| crystal | space group | case | functional | remark | result | observed |
|---|---|---|---|---|---|---|
| α-CuInSe$_{2}$ | - | (110) surface, 8.2 Å film | DFT-PBEsol | - | electron affinity 4.39 eV | CuInSe2 (chalcopyrite, I-42d): electron affinity 4.6 eV (p-type) |
| Zr$_{2}$Sc$_{2}$InGa | P$\bar{6}$m2, #187 | - | DFT-r2SCAN | doubtful: it includes the strain energy of another functional's geometry | energy of mixing from Sc4InGa and Zr4InGa in the P-6m2 structure 103.9 meV/atom | - |
| HfCoNiSi2 | C2/m | - | MACE-MPA-0 (machine-learned potential) | without LO-TO splitting | highest zone-center phonon frequency 480 cm-1 | - |
| Cu$_{2}$As | P4/nmm, #129 | (100) surface, 5.6 Å film | MACE-MPA-0 (machine-learned potential) | - | surface energy 0.74 J/m2 | - |
| MnFePdNi | Ama2 | (100) surface, 4.3 Å film | DFT-PBE | - | mean distance to the nearest neighbour 2.433 Å; distance between the film's outermost nuclei 2.453 Å; shortest distance between two atoms 2.343 Å | - |
| beta-Sn | I41/amd | (001) surface, 11.1 Å film | LDA (VWN) | - | calculated band gap 0.00 eV | bulk Sn (I41/amd): band gap 0 eV (a metal, no gap) |
| HfZrCl8 | P2 | - | DFT (LDA) | - | volume 23.4 Å³/atom | - |
| GeSSe | P$\bar{3}$m1, #164 | - | r²SCAN+D3(BJ) | - | density of states within about 0.4 eV of the Fermi level 0.149 states/eV per atom | - |
| WMo$_{3}$S$_{6}$Se$_{2}$ | P3m1, #156 | substitutional N impurity at the Se site (NSe) (site 2 of 2), 25% N | DFT-PBE | doubtful | net spin moment of the cell 0.280 μB; largest spin moment on one atom 0.136 μB | - |
| α-CsCl | Pm$\bar{3}$m, #221 | (110) surface, 11.5 Å film | revPBE | - | electron affinity 0.89 eV | - |
| ordered Sn$_{0.5}$Ge$_{0.5}$Se | R3m, #160 | - | SevenNet-l3i5 (machine-learned potential) | - | volume 26.0 Å³/atom | - |
| Ge$_{2}$Si$_{5}$ | R3m, #160 | substitutional B impurity at the Si site (BSi) (site 3 of 10), 1 in 30 | DFT-PBEsol | - | lattice constant a 3.866 Å; lattice constant c 66.19 Å; mean distance from the doped site to its 4 nearest neighbours 2.079 Å; change in volume per atom -2.219 % | - |
| Zr4CrN5 | Immm | (010) surface, 4.5 Å film | DFT-PBEsol | doubtful | spin polarisation near the Fermi level -10.87 % | - |
| BN | P$\bar{6}$m2, #187 | isolated sheet, 2 layers | DFT (LDA) | doubtful | electron affinity 1.95 eV | BN (cubic, F-43m): electron affinity -0.3 eV |
| monoclinic LaTaO4 | P21/c | Mo substituting for Ta, 1 in 4 | LDA+U | - | net spin moment of the cell 1 μB; largest spin moment on one atom 0.810 μB | - |
| NiAl$_{2}$ | P2$_{1}$/m, #11 | (010) surface, 5.6 Å film | EAM (force field) | - | surface energy 1.43 J/m2 | - |